crystal  space group  system  method  volume [Å³/atom]  lab value
CaI2  Pnnm, no. 58  -0.8% uniaxial strain along [010]  PET-MAD-S 1.6 (machine-learned potential)  41.4  -
wurtzite AlN  P63mc, no. 186  -  LDA  10.2  volume = 10.43 Å³/atom (diffraction)
Sc4AlN5  I4/mmm  at 10 GPa  PBEsol  10.3  -
cubic K2SnBr6  -  -1.5% biaxial strain in the (110) plane  PET-MAD-S 1.6 (machine-learned potential)  32.5  -